Co4Nd2Ba2O11 [Pmmm, no. 47] by r²SCAN -> average volume per atom 12.4 Å³ per atom [measured: volume 12.16 Å³/atom (diffraction)]
BaGa(BO3)F2 [P63/m], Ba vacancy by HSE06 -> (2+/+) thermodynamic transition level above the valence band edge 0.51 eV, (2+/+) thermodynamic transition level below the conduction band edge 6.71 eV, (+/2-) thermodynamic transition level above the valence band edge 1.28 eV, (+/2-) thermodynamic transition level below the conduction band edge 5.93 eV